{"formula": "HgMnCl2", "sg": "C2/m", "case": "biaxial ε∥ = +0.8%, (010) plane", "xc": "LDA", "largest single-site spin moment (m_max) [μ_B]": 4.224}
{"formula": "CuAs", "sg": "P-3m1", "xc": "HSE12s", "electronic density of states near the Fermi level (within about 0.2 eV) [states/eV per atom]": 0.315, "average Fermi velocity [10⁵ m/s]": 8.926}
{"formula": "rock-salt NaBr", "sg": "Fm-3m", "xc": "PBEsol", "longitudinal acoustic velocity (polycrystalline average) [km s⁻¹]": 3.401, "polycrystalline transverse sound velocity [km s⁻¹]": 1.928, "Debye temperature from elastic constants [K]": 215.2, "experiment": "longitudinal speed of sound 3.33 km/s (298 K), transverse speed of sound 1.89 km/s (at 298 K), Debye temperature 225 K (measured at about half the Debye temperature)"}
{"formula": "VSe", "sg": "P63/mmc", "xc": "LDA", "remark": "not the ground state", "electronic density of states near the Fermi level (within about 0.2 eV) [states/eV per atom]": 1.131, "average Fermi velocity [10⁵ m/s]": 2.231, "spin polarisation in the vicinity of the Fermi level [%]": 38.44, "largest single-site spin moment (m_max) [μ_B]": 1.883}
{"formula": "Zn4Sn2TeSe5", "sg": "C2/m", "xc": "HSE06", "E_form [eV atom⁻¹]": -0.4}
{"formula": "In2Cu2MgS5", "sg": "Cm", "case": "biaxial ε∥ = +1.5%, (010) plane", "xc": "PBEsol", "remark": "without LO-TO splitting", "ω_max(Γ) [cm^-1]": 364}
{"formula": "Ga7P2As2Sb3", "sg": "I-4m2", "case": "using the In7P2As2Sb3 cell parameters", "xc": "r2SCAN", "average nearest-neighbour interatomic distance [Å]": 2.677, "average Ga-site bond length (4 nearest neighbors) [Å]": 2.705}
{"formula": "PbCdSTe", "sg": "Pmm2", "xc": "r2SCAN", "lowest zone-centre optic mode frequency (negative when imaginary) [cm^-1]": 44.33}
{"formula": "HfPdNiAl", "sg": "P63mc", "xc": "AM05", "atomic volume [Å³/atom]": 15}
{"formula": "Ca2Pt2Cd", "sg": "Immm", "xc": "AM05", "electronic density of states near the Fermi level (within about 0.2 eV) [states/eV per atom]": 0.417}
{"formula": "WPdNi4", "sg": "F-43m", "xc": "AM05", "computed energy gap [eV]": 0.0}
{"formula": "Al3Ga2P5", "sg": "R3m", "xc": "r2SCAN", "E_form [eV atom⁻¹]": -0.7}
{"formula": "CdCuAgSiSe4", "sg": "I-4", "case": "uniaxially strained by +1.2% along [110]", "xc": "HSE06", "computed energy gap [eV]": 1.3}
{"formula": "AsCu3", "sg": "Pm-3m", "case": "at 3 GPa", "xc": "SCAN", "remark": "doubtful", "average Fermi velocity [10⁵ m/s]": 9.888}
{"formula": "Rb2TeBr6", "sg": "I4/m", "xc": "r2SCAN", "atomic volume [Å³/atom]": 36}
{"formula": "GaPbTlH6", "sg": "P3m1", "xc": "MGGAC", "computed smallest direct gap [eV]": 2.515}
{"formula": "LaSbO4", "sg": "C2/c", "xc": "PBEsol", "computed energy gap [eV]": 2.6}
{"formula": "Bi4P2Se3", "sg": "P-3m1", "xc": "PET-MAD-S 1.6+D3(BJ) (machine-learned potential)", "atomic volume [Å³/atom]": 27}
{"formula": "AlGa3N4", "sg": "P-43m", "xc": "PET-OMat-S (machine-learned potential)", "atomic volume [Å³/atom]": 11}
{"formula": "half-Heusler SnPdZr", "xc": "HSE12s", "lowest zone-centre optic mode frequency (negative when imaginary) [cm^-1]": 178.3}
{"formula": "Bi2CdEu2", "sg": "Cmc21", "xc": "r2SCAN", "bulk elastic modulus [GPa]": 30}
{"formula": "AgCaSrSb", "sg": "F-43m", "xc": "r2SCAN", "E_form [eV atom⁻¹]": -0.8}
{"formula": "InMn2AgTe4", "sg": "I-42m", "case": "biaxial ε∥ = +0.75%, (001) plane", "xc": "r2SCAN", "computed smallest direct gap [eV]": 1.593}
{"formula": "CuScY", "sg": "P4/nmm", "xc": "PBEsol", "computed energy gap [eV]": 0.0}